DFT results

DFT (LDA) gives the CuTi (110) surface [P4/mmm] (d_slab = 3.7 Å) an E_vac − EF of 4.04 eV.
DFT-PBE gives the zinc tin nitride (11-20) surface [P-6m2] (d_slab = 7.4 Å) an E_vac − EF of 4.47 eV. In the lab, ZnSnN2 (Pna21) shows a work function of 4.04 eV (film, (001) face, UPS).
SCAN gives the inverse Heusler AlCoMn2 (110) surface [F-43m] (d_slab = 6.0 Å) (remark: doubtful) an E_vac − EF of 4.60 eV.
DFT-PBE predicts that the α-titanium sesquioxide (0001) surface (d_slab = 4.7 Å) has an E_vac − EF of 3.33 eV. Measurements on Ti2O3 (R-3c) find a work function of 3.9 eV (single crystal, (10-12) face, UHV cleaved).
AM05 gives the SnTiTe4 (110) surface [Imma] (d_slab = 8.5 Å) (remark: doubtful) an E_vac − EF of 5.14 eV.
DFT-r2SCAN gives the (110) surface of Co2FeSi [Fm-3m] (5.9 Å film) an E_vac − EF of 4.81 eV.
DFT-PBE gives Sb-site Sn (Sn_Sb) in a sheet of ScGe2SbSe5 (substituted fraction x = 1/4) (remark: doubtful) an E_vac − EF of 6.25 eV.
DFT-r2SCAN predicts that the B19 IrW (100) surface [Pmma] (d_slab = 6.7 Å) has an E_vac − EF of 5.13 eV.
DFT-PBE predicts that the (110) surface of TiMoGe2Si2 [F222] (6.3 Å film) has an E_vac − EF of 4.25 eV.
DFT-PBEsol gives the Al2SrSi2 (10-11) surface [P-3m1] (d_slab = 6.5 Å) an E_vac − EF of 3.59 eV.
DFT-PBE gives the (10-10) surface of CoNi2Si6 [P-3m1] (13.0 Å film) an E_vac − EF of 4.75 eV.
r²SCAN+rVV10 predicts that the PdPtSi2 (010) surface [Pmn2_1] (d_slab = 16.6 Å) has an E_vac − EF of 5.01 eV.
DFT-PBEsol gives the NbTaP2 (010) surface [Pc] (d_slab = 4.7 Å) an E_vac − EF of 4.66 eV.
optB86b-vdW predicts that the ZnCuAgPt (110) surface [Pmm2] (d_slab = 11.2 Å) (remark: doubtful: the k-mesh, or the interpolation on it, may be too coarse) has an E_vac − EF of 5.06 eV.
DFT (LDA) gives the NiTeSe (11-20) surface [P3m1] (d_slab = 3.7 Å) (remark: doubtful) an E_vac − EF of 4.50 eV.
r²SCAN+D3(BJ) gives the GeSn2N4 (010) surface [P2_1/m] (d_slab = 5.0 Å) an E_vac − EF of 5.80 eV.
PBE+D3(BJ) predicts that an isolated sheet of SnZrS2Se2 [Pm] (1 ML) (remark: doubtful) has an E_vac − EF of 5.98 eV.
DFT-PBE predicts that the InAl2N3 (10-10) surface [P-3m1] (d_slab = 13.1 Å) has an E_vac − EF of 4.44 eV.
DFT-PBE gives the niobium arsenide (100) surface [I4_1md] (d_slab = 6.9 Å) an E_vac − EF of 4.56 eV.
AM05 gives the PtCo (001) surface [Pmma] (d_slab = 13.7 Å) an E_vac − EF of 5.28 eV.
DFT-PBEsol predicts that the Ru2LaP2 (101) surface [I4/mmm] (d_slab = 3.8 Å) has an E_vac − EF of 4.46 eV.
DFT-PBEsol gives an isolated sheet of Zr2Hf2S4Te3Se an E_vac − EF of 5.12 eV.
DFT-r2SCAN gives the (110) surface of RuFe2Ni [P4/mmm] (8.4 Å film) (remark: doubtful: the cells may differ in a second way, such as a distortion that only some of them made, so their differences needn't come from the stated change) an E_vac − EF of 4.74 eV.
r²SCAN+rVV10 gives the fcc iridium (110) surface [Fm-3m] (d_slab = 8.1 Å) an E_vac − EF of 5.02 eV. In the lab, it shows a work function of 5.42 eV (fcc, single crystal, (110) face, field emission retarding potential).